First-principles data

formula & symmetry & system & theory & remark & result & measured \\
\hline
Ca2N2F & #15 & constrained to the Ba2N2F lattice & HSE06 & - & density of states N(E) averaged over approximately E_F ± 0.2 eV 0.163 states/eV per atom & - \\
MgCu & #123 & constrained to the MgNi lattice & HSE06 & without LO-TO splitting & top zone-centre optical mode 293 cm⁻¹ & - \\
GeC & #187 & (0001) in-plane biaxial strain of -3%, no out-of-plane cell relaxation & r2SCAN & - & avg. NN distance r_NN 1.852 Å; minimum first-shell coordination distance d_min of C 1.595 Å; distance from C to its farthest first-shell neighbor 1.958 Å & - \\
HfCrSi2C4 & P3m1 & - & SevenNet-0 (machine-learned potential) & - & volume 11.6 Å³/atom & - \\
Hg5Se2Te3 & #160 & - & r2SCAN & - & density ρ 7.750 g/cc; avg. NN distance r_NN 2.755 Å; unit cell dimension a 4.543 Å; cell parameter along the c axis 55.52 Å; average distance from the Hg site to its 4 nearest neighbors 2.782 Å & - \\
TiPtSi & F-43m & at 3 GPa & HSE06 & - & calculated lowest direct bandgap 2.665 eV & - \\
LiAg2NbSe2S2 & P2 & - & PET-OMat-S (machine-learned potential) & - & polycrystalline transverse sound velocity 1.702 km s⁻¹; θ_D^el 182.9 K & - \\
Li2MgGeTe4 & #82 & - & r2SCAN & - & formation enthalpy -0.73 eV per atom & - \\
AgV4GaC2 & #187 & - & PBEsol & - & intrinsic resistivity at 300 K 22.0 uOhm cm & - \\
Sc2SiGeTe6 & #146 & - & HSE06+D3(BJ) & - & formation enthalpy -0.81 eV per atom & - \\
Au3NbSe4 & P-43m & - & PBEsol+DMFT & - & largest local d moment surviving at long times in the paramagnet 0.019 μ_B; largest instantaneous d-shell magnetic moment 1.698 μ_B & - \\
Sr2Rh3Zn & #166 & - & PBEsol & - & volume 18.6 Å³/atom & - \\
Cu2MnSiSe4 & I-42m & - & PBEsol & - & shear modulus (VRH average) 23.51 GPa; Young's modulus (Voigt–Reuss–Hill average) 63.59 GPa; elastic stiffness coefficient c11 92.38 GPa; elastic stiffness coefficient c12 67.07 GPa; elastic stiffness coefficient c13 59.66 GPa; elastic stiffness coefficient c33 89.86 GPa & - \\
MgMn3SeTe3 & #5 & - & PBEsol+SOC & - & magnetic moment per atom 0.00 μB/atom & - \\
K2PtS2 & #71 & - & r2SCAN & - & volume 24.2 Å³/atom & volume 23.82 Å³/atom (diffraction) \\
RuSn2 & #140 & (100) in-plane biaxial strain of +1.6%, no out-of-plane cell relaxation & revTPSS & - & density of states N(E) averaged over approximately E_F ± 0.2 eV 0.652 states/eV per atom & - \\
SrInClBr2 & P21/m & -2.4% biaxial strain in the (001) plane & r2SCAN & - & unit cell dimension a 7.536 Å; b-axis lattice constant 4.601 Å; cell parameter along the c axis 9.726 Å; density ρ 3.919 g/cc; avg. NN distance r_NN 3.023 Å; minimum first-shell coordination distance d_min of Sr 2.918 Å & - \\
CsYCdCl6 & #149 & - & PET-OMAD-S+D3(BJ) (machine-learned potential) & - & elastic stiffness coefficient c44 8.24 GPa; ν_VRH 0.327; polycrystalline longitudinal elastic wave velocity v_l 2.734 km s⁻¹; polycrystalline transverse sound velocity 1.386 km s⁻¹; θ_D^el 145.7 K & - \\
NbZn2Ga & #123 & under uniaxial strain of -0.75% in the [100] direction & r2SCAN & - & cell parameter along the c axis 3.989 Å; density ρ 8.165 g/cc; avg. NN distance r_NN 2.735 Å; minimum first-shell coordination distance d_min of Ga 2.735 Å; distance from Ga to its farthest first-shell neighbor 2.785 Å; mean ε_trans 0.199 % & - \\
CaNbO3 & #74 & - & rSCAN & doubtful: it includes the strain energy of another functional's geometry & formation enthalpy -2.99 eV per atom & - \\
SrAgIn2Sn & I4mm & - & PBEsol & - & softest optical mode frequency at q = 0 (negative if unstable) 47.91 cm⁻¹; phonon-induced electrical resistivity parallel to the basal plane at 300 K 11.30 uOhm cm; phonon-limited resistivity along the c axis at 300 K 59.69 uOhm cm; total EPC strength λ 0.242; electron mean free path (EMFP) at 300 K 18.15 nm & - \\
PtGaSi & #216 & - & SG4 & without LO-TO splitting & top zone-centre optical mode 241 cm⁻¹ & - \\
L12 Mn3Ge & - & - & HSEsol & doubtful; without LO-TO splitting & top zone-centre optical mode 231 cm⁻¹ & - \\
Mg3Sc2Ru & #123 & - & MACE-MPA-0 (machine-learned potential) & - & softest optical mode frequency at q = 0 (negative if unstable) 90.84 cm⁻¹ & - \\
Ca2ScWS3O3 & #1 & - & r2SCAN+D3(BJ)-ATM & - & formation enthalpy -2.32 eV per atom & - \\
Cu2In & #63 & +1.5% equibiaxial strain in (001) & HSE06 & - & density of states N(E) averaged over approximately E_F ± 0.2 eV 0.224 states/eV per atom; E(ε) − E(0) 1.888 meV per atom; mean in-plane stress (negative in compression) 1.559 GPa & - \\
NbAl & Cmcm & - & r2SCAN & - & formation enthalpy -0.32 eV per atom & - \\
GaSb & #166 & under uniaxial strain of +1% in the [0001] direction & HSE12s & - & calculated band gap 0.45 eV & unstrained GaSb (sphalerite, F-43m): band gap 0.72 eV \\
Ba2MgO2I2 & #139 & - & SevenNet-0 (machine-learned potential) & without LO-TO splitting & top zone-centre optical mode 371 cm⁻¹ & - \\
Hf2TaWS4Se4 & #12 & - & rVV10 & - & formation enthalpy -1.02 eV per atom & - \\
Mn2P & I4/mcm & +1.2% shear strain between [001] and [110] & PET-OMAD-S (machine-learned potential) & - & softest optical mode frequency at q = 0 (negative if unstable) 198.7 cm⁻¹ & - \\
In5GaP6 & P-4m2 & - & PBEsol & - & volume 24.5 Å³/atom & - \\